| Formula | Symmetry | Functional | Result | observed |
|---|---|---|---|---|
| UCu2Si2 | I4/mmm, #139 | PBE | max. atomic moment 2.07 Bohr magnetons; net magnetization 0.00 T; absolute DOS spin polarization at EF 0.0 %; ferromagnetic stabilization energy relative to the lowest competing magnetic order -4 meV per magnetic atom | ordered moment = 2 μB (for U, neutron powder diffraction), saturation moment per atom = 0.35 μB (single crystal, 2 K, magnetisation) |
| Li2MnSb | Fm-3m, #225 | PBE | max. atomic moment 4.02 Bohr magnetons; net magnetization 0.75 T; absolute DOS spin polarization at EF 81 %; ferromagnetic stabilization energy relative to the lowest competing magnetic order 11 meV per magnetic atom | - |
| MnFe7C | I4mm, #107 | r2SCAN | max. atomic moment 3.05 Bohr magnetons; net magnetization 2.38 T; absolute DOS spin polarization at EF 43 %; ferromagnetic stabilization energy relative to the lowest competing magnetic order 85.9 meV per magnetic atom | - |
| Li2AuF6 | C2/m | r2SCAN | max. atomic moment 0.41 Bohr magnetons; net magnetization 0.00 T; ferromagnetic stabilization energy relative to the lowest competing magnetic order -13 meV per magnetic atom | - |